DFT results

Q: What does the RPA on formation and cohesion (on PBEsol's orbitals) give for tetragonal Pd2Ga (I4/mmm, No. 139)?
A: The formation energy by the RPA is -0.61 eV per atom and the cohesive energy by the RPA is 3.85 eV per atom.
Experiment gives Pd2Ga (Pnma) a formation enthalpy of -193.2 kJ/mol (powder, direct synthesis calorimetry).